First-principles data

L12 FePt3 in Pm-3m, -1.6% biaxial strain in the (001) plane by DFT-LDA (remark: not the ground state) → near-Fermi-level density of states (DOS, window half-width ≈ 0.2 eV) 1.278 states/eV per atom, Fermi velocity averaged over the Fermi surface 3.019 10⁵ m/s, spin polarization around the Fermi energy -41.17 %, largest local magnetic moment (spin contribution) 2.956 μ_B, magnetocrystalline anisotropy per atom (positive favours an easy axis over an easy plane) 0.170 meV/atom, uniaxial magnetocrystalline anisotropy constant K$_{u}$ (positive for easy axis) 1.979 MJ/m³; vs expt.: FePt3 (chemically disordered, Fm-3m): magnetic anisotropy constant = 0.006 MJ/m³ (film, uniaxial Ku, disordered by ion irradiation); unstrained FePt3 (Pm-3m): ordered moment = 3.3 μB (for Fe, neutron diffraction)
cubic double perovskite lead indium niobate by HSE → m$_{e}$* 0.29 mₑ
Fe$_{2}$Rh$_{8}$Zn$_{2}$SnPb$_{3}$ in I4/mmm, uniaxial strain ∥ [001]: +1.6%, transverse dimensions constant by HSE12s (remark: doubtful: the run may have ended in a false, metastable or unconverged electronic or spin state) → net spin moment 0.56 Bohr magnetons per atom
La$_{4}$Y$_{2}$Ge$_{3}$Se$_{3}$ in Cm by GGA-PBEsol → atomic volume 27.1 A^3/atom
Sn$_{2}$SeTe, nanosheet, biaxially strained in plane by -1% by GGA-PBEsol → hole eff. mass (directional harmonic avg.) 0.066 mₑ, E$_{strained}$ − E$_{unstrained}$ 1.889 meV/atom, avg. in-plane σ$_{2D}$ (tension > 0) -0.641 N/m
NiAlGe in F$\bar{4}$3m by r²SCAN → atomic volume 14.5 A^3/atom
Ba$_{3}$SiI$_{2}$ in Immm by r²SCAN → E$_{form}$ -1.40 eV atom⁻¹
Pd$_{6}$InSb in P4/mmm by TPSS (remark: doubtful: it includes the strain energy of another functional's geometry) → E$_{form}$ -0.47 eV atom⁻¹
Ag$_{2}$In$_{2}$STe$_{3}$ in C2, P = 1.5 GPa by HSE → calculated minimum direct band gap 1.125 eV
SnSi4Ge4C in Cm, +1.5% biaxial strain in the (100) plane by r²SCANh+SOC → atomic volume 20.3 A^3/atom
CuCrCl$_{3}$Br in P1 by PET-OMat-S (machine-learned potential) (remark: not the ground state) → Hill shear modulus 3.66 GPa, modulus of elasticity (Hill average) 8.86 GPa, highest Γ-point phonon frequency of the simulation cell 377.6 1/cm, Voigt-Reuss-Hill Poisson ratio ν$_{VRH}$ 0.209, polycrystalline longitudinal sound velocity 1.849 km/s, isotropic aggregate V$_{S}$ 1.121 km/s
Ba$_{2}$CuNi$_{3}$P$_{8}$ in P$\bar{4}$m2 by r²SCAN → lattice parameter along the a axis 6.547 Å, unit-cell parameter c 5.812 Å, ρ 5.080 g/cm³, average nearest-neighbor distance 2.364 Å, shortest Cu–neighbor distance in the first coordination shell 2.294 Å, longest Cu–neighbour distance in the first coordination sphere 2.294 Å